First-principles data

DFT (PBEsol) gives ordered In0.5Ga0.5P in Pmn21 a lattice parameter a of 3.988 Å, a lattice parameter b of 8.016 Å, a cell length c of 5.647 Å, a crystallographic density Dx of 4.535 g cm⁻³, a ⟨dNN⟩ of 2.395 Å and a shortest interatomic contact of 2.351 Å.
DFT (PBEsol) predicts that chalcopyrite ZnSnP2 has a lattice parameter a of 5.623 Å, a cell length c of 11.29 Å, a crystallographic density Dx of 4.580 g cm⁻³, a ⟨dNN⟩ of 2.401 Å and a mean nearest-neighbour (NN) distance of tin for a coordination number of 4 of 2.518 Å. In experiments on it, a = 5.652, c = 11.305 Å (chalcopyrite, 298 K) and the density is 4.527 g/cm³ (chalcopyrite, X-ray).
DFT (PBEsol) gives FeB-type YNi(001) surface (5.5 Å thick film) a density of states N(E) averaged over approximately EF ± 0.2 eV of 0.584 states/eV per atom.
PET-OMAD-S (machine-learned potential) predicts that V_{Ti}⁰ in Ba3TaTi2O9 in Cmmm (30-atom simulation cell, with respect to the elemental phases) has an energy of formation of 9.04 eV.
DFT (PBE) predicts that the (001) surface of rock-salt MgS in Fm-3m (12.9 Å film) has a CBM depth below vacuum of 2.72 eV.
rev-vdW-DF2 predicts that V_{F}⁰ in H4SnN2F2 in C2/m (36 atoms/cell) has an average outward movement of the atoms coordinating the defect site of -0.003 Å and a largest atomic shift in the host crystal of 0.304 Å.
PET-MAD-S 1.6 (machine-learned potential) predicts that Sb_{Bi}⁰ (site 1 of 2) in GeBi2Sb2Te7 in P3m1 (36-atom simulation cell, with respect to the elemental phases) (remark: doubtful: it includes the strain energy of another functional's geometry) has an energy of formation of 0.27 eV.
DFT (PBEsol) predicts that Sn_{Sb} (4-fold site) in B2AlAsSb2 in P3m1 (1 out of 8) has a lattice parameter a of 3.779 Å, a cell length c of 9.520 Å, a mean dopant-site bond length (CN = 4) of 2.305 Å and a volume change per atom of -0.265 %.
DFT (PBEsol) gives FeIr3(111) surface in Pm-3m (4.3 Å thick film) (remark: doubtful) a ⟨dNN⟩ of 2.506 Å, a distance between the top and bottom atomic planes of the slab of 2.083 Å and a shortest interatomic contact of 2.506 Å.
DFT (PBEsol) predicts that Hf_{Na} (site 1 of 3) in KNa4Ba in P-6m2 (4.17% Hf doping) has a density of states N(E) averaged over approximately EF ± 0.4 eV of 0.802 states/eV per atom.
r2SCAN+rVV10 gives SnBiSbTe4 in R3m a harmonic average of the effective mass of holes over crystal directions of 0.065 m_0.
DFT-LDA gives CrPtTe2(11-20) surface in P-3m1 (6.2 Å thick film) a work function of 4.81 eV.
DFT (PBEsol) predicts that V_{O}⁰ (next to 3 Al and 1 Mg) in ordered Mg0.5Zn0.5Al2O4 in F-43m (28 atoms/cell) has an average outward movement of the atoms coordinating the defect site of -0.050 Å and a largest atomic shift in the host crystal of 0.189 Å.
DFT-LDA gives a neutral Ta vacancy in a sheet of TaS2 (36-atom cell) a thickness between the outermost atoms of 3.051 Å, an average outward movement of the atoms coordinating the defect site of -0.024 Å and a largest atomic shift in the host crystal of 0.112 Å.
PET-OMat-S (machine-learned potential) predicts that hexagonal close-packed Ir(10-10) surface (9.4 Å thick film) has a surface energy γ of 2.18 J/m2.
DFT (PBE) gives NbW(100) surface in Cmmm (6.4 Å thick film) (remark: doubtful: it includes the strain energy of another functional's geometry) a surface energy γ of 3.43 J/m2.
DFT (PBEsol) predicts that MoRe3S4Te4 in R3m has a lattice parameter a of 7.066 Å and a cell length c of 17.60 Å.
HSE06 hybrid DFT gives a 2D slab of alpha-SnSe (1L) (remark: doubtful: the step to a band edge, which was taken from another method's bands, may not hold here) a CBM depth below vacuum of 3.22 eV. Experimentally, SnSe (orthorhombic (GeS-type, Pnma)) has an electron affinity of 4.03 eV ((100) face, photoemission plus optical absorption).
DFT-LDA predicts that V2N3 in P-3m1 has a density of states N(E) averaged over approximately EF ± 0.4 eV of 0.467 states/eV per atom.
DFT (PBEsol) predicts that rhombohedral In2O3(0001) surface (4.9 Å thick film) has a VBM depth below vacuum of 5.65 eV. When In2O3 (Ia-3) is measured, the ionisation energy is 8.15 eV.
DFT (PBEsol) predicts that Pb_{i}⁰ in Pb7S2Te5 in C2/m (42-atom simulation cell, with respect to the elemental phases) has an energy of formation of 2.38 eV.
DFT-LDA gives NiCuAl3(11-20) surface in P-3m1 (8.1 Å thick film) a work function of 4.83 eV.
DFT (PBE) predicts that ordered GaP0.6As0.4 in Cm has a lattice parameter a of 6.860 Å, a lattice parameter b of 3.963 Å, a cell length c of 16.35 Å, a crystallographic density Dx of 4.464 g cm⁻³, a ⟨dNN⟩ of 2.408 Å and a mean nearest-neighbour (NN) distance of phosphorus for a coordination number of 4 of 2.407 Å.
r2SCAN+SOC predicts that the (10-11) surface of PdIr in R-3m (7.1 Å film) has a work function of 5.08 eV.
LAK predicts that ordered Ge0.5Si0.5O2 in Cmmm (remark: doubtful: it includes the strain energy of another functional's geometry) has a heat of formation of -2.35 eV/atom.
PBE+D3 predicts that Bi3Sb in Fm-3m (remark: doubtful: it includes the strain energy of another functional's geometry) has a ΔH_mix from the Im-3m end members Sb and Bi of 3.171 meV/atom.
DFT-LDA predicts that Zn substituting for Cd (site 4 of 5) in MgCd5Te6 in P3m1 (1 in 15) (remark: doubtful: it includes the strain energy of another functional's geometry) has a substitutional energy of -0.04 eV.
DFT (PBEsol) predicts that the (100) surface of Cs2CuNbSe4 in Fddd (5.7 Å film) has a computed direct band gap of 0.238 eV.
SevenNet-l3i5+D3(BJ) (machine-learned potential) gives SnSi5C6 in P3m1 a heat of formation of -0.05 eV/atom.
PBE+D3(BJ) predicts that a 2D slab of BiSb3Se3Te3 in Cm (2L) has a cleavage energy Ecl of 0.43 J/m2.
MACE-MPA-0 (machine-learned potential) gives ZrSnGe2O8 in C222 a V/N of 12.8 Å³ per atom.
DFT (PBE) predicts that Ti2NiSn(100) surface in Ama2 (6.8 Å thick film) has a work function of 4.13 eV.